{"formula": "Al1 Ga4 In1 N6", "sg": "Pmm2, No. 25", "xc": "PET-MAD-S 1.6 (machine-learned potential)", "formation energy [eV/atom]": -0.71}
{"formula": "Cd1 Pr1 Rb1 Se3", "sg": "Cmcm, No. 63", "xc": "DFT (PBEsol)", "magnetic moment [μB/atom]": 0.33}
{"formula": "In4 Pt1", "sg": "Im-3m, No. 229", "xc": "HSE06 hybrid DFT", "calculated band gap [eV]": 0.00}
{"formula": "Ge1 In2 O6 Zn1", "sg": "P4/mmm, No. 123", "xc": "MACE-MPA-0 (machine-learned potential)", "remark": "without LO-TO splitting", "highest zone-center phonon [cm-1]": 691}
{"formula": "S7 Se1 V2 Zr2", "sg": "Cm, No. 8", "xc": "DFT (PBEsol)", "calculated band gap [eV]": 0.00}
{"formula": "C1 N2 O1 Se2", "sg": "P2_12_12_1, No. 19", "xc": "HSE06+D3(BJ)", "calculated smallest direct gap [eV]": 2.309, "median energy of the optical transitions [eV]": 6.559}
{"formula": "chalcopyrite AgInS2", "case": "+0.75% (001) biaxial strain", "xc": "DFT (PBEsol)", "volume [Å³/atom]": 24.0, "lab value": "unstrained AgInS2 (I-42d): volume 24.16 Å³/atom (diffraction)"}
{"formula": "VSn2PtTe8", "sg": "P3m1", "xc": "rev-vdW-DF2", "density of states within about 0.4 eV of the Fermi level [states/eV per atom]": 0.635, "spin polarisation near the Fermi level [%]": 31.49, "largest spin moment on one atom [μB]": 1.763}
{"formula": "Ir1 O4 W1", "sg": "I4_1md, No. 109", "case": "uniaxial strain ∥ [100]: +1.6%", "xc": "AM05", "density of states within about 0.4 eV of the Fermi level [states/eV per atom]": 0.500}
{"formula": "Ge1 Pt1", "sg": "P6_3/mmc, No. 194", "xc": "TPSS", "calculated band gap [eV]": 0.00, "lab value": "Ge1 Pt1 (phase not stated): band gap 0 eV (a metal, no gap)"}
{"formula": "C4H10NO5Re", "sg": "Pca2_1, No. 29", "case": "at 2 GPa", "xc": "r²SCAN+D3(BJ)", "longest distance from H to its first shell of neighbours [Å]": 1.096, "change in volume [%]": -8.697}
{"formula": "NbHf2SiC4", "sg": "P3m1", "xc": "DFT (PBEsol)", "density of states within about 0.2 eV of the Fermi level [states/eV per atom]": 0.407}
{"formula": "PdAu2Al4", "sg": "R-3m", "xc": "r2SCAN meta-GGA", "calculated band gap [eV]": 0.00}
{"formula": "Mo2 Ni8 Rh1", "sg": "C2/m, No. 12", "xc": "MACE-MPA-0 (machine-learned potential)", "volume [Å³/atom]": 12.0}
{"formula": "Ga3 Sb1 Se4 Te2", "sg": "Cm, No. 8", "xc": "PET-OMAD-S+D3(BJ) (machine-learned potential)", "lowest optical phonon at the zone centre (negative if imaginary) [cm⁻¹]": 25.41}
{"formula": "Cs2 Cu2 Hf1 Se4", "sg": "P2, No. 3", "case": "C222-ordered, unlike-pair fraction 100%", "xc": "HSE06 hybrid DFT", "lattice constant a [Å]": 6.017, "lattice constant b [Å]": 6.016, "lattice constant c [Å]": 7.891, "density [g/cm³]": 5.581, "mean distance to the nearest neighbour [Å]": 2.783}